Computed values

We ran r²SCAN on Dy₂Cd₇ [P3̄m1] and found that its bulk modulus is 64 GPa.
When La₂Ru₂Sn [C2/c] is calculated with r²SCAN, the density is 8.37 g/cm³, the energy above competing phases is 34 meV/atom, the cohesive energy is 5.22 eV/atom and the states at Fermi level is 0.34 per eV per atom.
We ran evGW0 from r²SCAN on baddeleyite-type tantalum oxynitride and found that its least direct gap by evGW0 is 3.33 eV. In experiments on it, the smallest direct gap is 2.67 eV (powder, optical).
We ran the study of a defect (r²SCAN, along one configuration coordinate) on B on Si's site in SiO2 [Cm] and found that its width of the defect's emission band at half its height, at 300 K is 1.02 eV and its defect's Huang-Rhys factor is 35.2.
When the (011̄1) face of SrZn₂P₂ [P3̄m1] is calculated with r²SCAN, the surface energy is 0.48 J/m².
When quartz-type boron phosphate is calculated with r²SCAN+rVV10, the density is 3.11 g/cm³, the energy above competing phases is 19 meV/atom and the cohesive energy is 6.01 eV/atom. Experiment gives it a density of 3.069 g/cm³ (high-pressure trigonal, quartz form, X-ray density).
When HgIn₄P₄S [R3m] is calculated with r²SCAN+rVV10, the magnetic moment is 0.00 μB per atom.
When the (331) face of gadolinium hafnate (Gd₂Hf₂O₇) [Fd3̄m] is calculated with r²SCAN+rVV10, the surface energy is 1.54 J/m².
We ran r²SCAN on an interstitial Zn atom in Fe₂Pt [I4₁/amd] (remark: with the framework broken) and found that its binding energy of one added Zn atom is -2.23 eV.
When NbGe2 [P6222] is calculated with revTPSS, the density is 8.32 g/cm³ and the states at Fermi level is 0.50 per eV per atom. When NbGe2 (P6222) is measured, the density is 8.2 g/cm³ (CrSi2 type, x-ray density).
We ran r²SCAN+rVV10 on In₅As₃S₃ [Cm] (elements: metals) (remark: another defect is cheaper) and found that its energy of the cheapest swap of two unlike atoms is 2.77 eV.
When the (0001) face of ordered In₀.₅Ga₀.₅O [R32] is calculated with r²SCAN, the adsorption energy of whole CH4 in r2SCAN is -0.06 eV.
When Mg₅Al₇O₁₆ [P2/m] is calculated with r²SCAN, the bulk modulus is 188 GPa.
We ran r²SCAN on thulium manganite (TmMnO₃) [P6₃cm] and found that its gain of a non-collinear order over the lowest collinear one is 7.0 meV per magnetic atom, its gain of a non-collinear order with the crystal held is 7.0 meV per magnetic atom, its gain of a non-coplanar order over the lowest flat or collinear one is 0.0 meV per magnetic atom, its gain of the lowest order found, collinear or not, over the try's own is 7.0 meV per magnetic atom, its angle between the nearest spins that lie on no one line is 120 ° and its lead of the lowest order, collinear or not, over parallel spins is 62 meV per magnetic atom.
When the (0001) face of GdAl₂Ge₂ [P3̄m1] is calculated with r²SCAN, the surface energy is 0.81 J/m².
When the (202̄1) face of GdCo₃B₂ [P6/mmm] is calculated with r²SCAN, the surface energy is 2.29 J/m².
We ran r²SCAN+rVV10 on Y₆CoBi₂ [Imm2] and found that its density is 6.71 g/cm³, its energy above competing phases is 13 meV/atom, its cohesive energy is 4.58 eV/atom and its states at Fermi level is 0.47 per eV per atom.
When Hf₁₂Zr₄CN₁₅ [P3̄m1] (spin-unpolarized) is calculated with r²SCAN, the formation energy is -1.87 eV per atom.
We ran r²SCAN on Y₃Al₄ [Immm] and found that its volume is 23.1 Å³ per atom.
When a neutral Sn vacancy defect in La₂Au₆Sn [P3̄m1] (Sn-rich) is calculated with r²SCAN, the formation energy is 1.32 eV.
When the (102̄) face of FeCo₆Ga₃ [P2₁/m] is calculated with r²SCAN, the adsorption energy of O by r2SCAN is -0.23 eV, the adsorption energy of N by r2SCAN is -0.40 eV and the adsorption energy of N less that of O by r2SCAN is -0.173 eV.
We ran r²SCANh on half-Heusler TiPtSn and found that its computed band gap is 1.48 eV.
When Sc10In3Te3 [P-62m] is calculated with r²SCAN+rVV10, the magnetic moment is 0.00 μB per atom.
We ran r²SCAN+rVV10 on GdAuTe₂ [P4̄2₁m] and found that its volume is 28.7 Å³ per atom.